Calculated properties

When Fe₃Al₂Si₄ (Cmcm, No. 63) is calculated with B3LYP, the volume is 12 Å³/atom. Experiment gives Fe3Al2Si4 (Cmcm) a volume of 12.81 Å³/atom (293 K, diffraction).